Computed values

α-AlF3 [R-3c] / rSCAN / calculated energy band gap: 9.06 eV [observed: band gap = 11.0 eV (approximate value)]
HgSnS2 [P4/mmm] / DFT-LDA / density of states within about 0.2 eV of the Fermi energy: 0.228 states/eV per atom / mean magnitude of the group velocity on the Fermi surface: 8.303 10⁵ m/s
LiSbTe2 [R-3m] / DFT (PBEsol) / D_calc: 5.828 g/cm³ / mean NN distance: 2.993 Å / lattice constant a: 4.274 Å / cell length c: 20.75 Å / average Te-site bond length (6 nearest neighbors): 3.013 Å
GaBNP [P-6m2], -1% biaxial strain in the (0001) plane / r²SCAN+rVV10 / orientationally averaged effective hole mass (harmonic average): 0.245 m₀
zinc-blende AlP [F-43m], (110)-plane biaxial strain: +2.4%, cell clamped out of plane / DFT-LDA / strain energy per atom: 14.62 meV/atom / average in-plane stress (tensile positive): 4.706 GPa
PdNi3Ge4 [Pm], -2.4% uniaxial strain along [100] / DFT (PBE) / average volume per atom: 14.4 Å^3/atom
PbCdSSe [Pmm2] / PET-MAD-S 1.6 (machine-learned potential) (remark: without LO-TO splitting) / highest optical phonon frequency at Γ: 231 1/cm
GeSi2N4 [Pm], +1.5% uniaxial strain along [100] / HSE06@PBE / calculated energy band gap: 4.93 eV
Sn5S3Se7 [P3m1] / rev-vdW-DF2 / calculated minimum vertical band gap: 0.793 eV
Pd4SiGe3 [Pm], at 20 GPa / DFT (PBEsol) / average volume per atom: 14.0 Å^3/atom
GaAl2PAs2 [Imm2] / SCAN (remark: doubtful: it includes the strain energy of another functional's geometry) / formation energy per atom: -0.55 eV/atom
ZrTi3Si3Ge [Pm], +0.8% isotropic strain within the (001) plane / DFT (PBEsol) / lattice constant a: 5.122 Å / unit-cell edge length b: 3.715 Å / cell length c: 6.590 Å / D_calc: 5.187 g/cm³ / mean NN distance: 2.532 Å / min. Zr–1NN distance: 2.632 Å
ZrTi7N8 [P2/m] / DFT (PBEsol) / density of states within about 0.4 eV of the Fermi energy: 0.399 states/eV per atom
ZrPt3Si4 [Pm] / DFT (PBEsol) / formation energy per atom: -0.63 eV/atom
Mg2Zn3O5 [R3m] / DFT (PBEsol) / average volume per atom: 11.9 Å^3/atom
Ti3VO8 [Immm], under uniaxial strain of +1% in the [010] direction / DFT (PBE) / lattice constant a: 5.868 Å / unit-cell edge length b: 6.597 Å / cell length c: 6.570 Å / D_calc: 4.212 g/cm³ / mean NN distance: 1.942 Å / min. O–1NN distance: 1.919 Å
Sn2Ge5C [R3m] / GFN1-xTB (tight binding) / lowest zone-center optical phonon frequency (negative if imaginary): 29.56 1/cm
In2AsSb [P-4m2], at 4.5 GPa / SevenNet-l3i5 (machine-learned potential) / lowest zone-center optical phonon frequency (negative if imaginary): 17.84 1/cm
TaHf5 [P-62m] / r2SCAN meta-GGA / average volume per atom: 21.5 Å^3/atom
HfTiWN3 [P3m1] / DFT (PBE) / D_calc: 11.92 g/cm³ / mean NN distance: 2.176 Å / lattice constant a: 3.081 Å / cell length c: 7.665 Å / average W-site bond length (6 nearest neighbors): 2.191 Å
BaSrZr2O6 [Amm2] / DFT (PBEsol) / lowest zone-center optical phonon frequency (negative if imaginary): -34.90 1/cm
wurtzite GaN [P63mc] / DFT-LDA / Voigt–Reuss–Hill shear modulus: 109.8 GPa / polycrystalline Young's modulus (Hill): 278.2 GPa / elastic stiffness constant C11: 356.2 GPa / elastic stiffness constant C12: 135.7 GPa / elastic stiffness constant C13: 100.4 GPa [observed: shear modulus = 123 GPa (isotropic average of measured elastic constants), Young's modulus = 308 GPa (single crystal), C11 = 390 GPa (wurtzite, single crystal, bulk), C12 = 145 GPa (wurtzite, single crystal, bulk), C13 = 106 GPa (wurtzite)]
B1 RbF, -3% isotropic strain within the (110) plane / PET-MAD-S 1.6 (machine-learned potential) / strain energy per atom: 6.874 meV/atom / average in-plane stress (tensile positive): -1.619 GPa
GeCSe4 [Cc] / DFT (PBE) / orientationally averaged effective hole mass (harmonic average): 1.014 m₀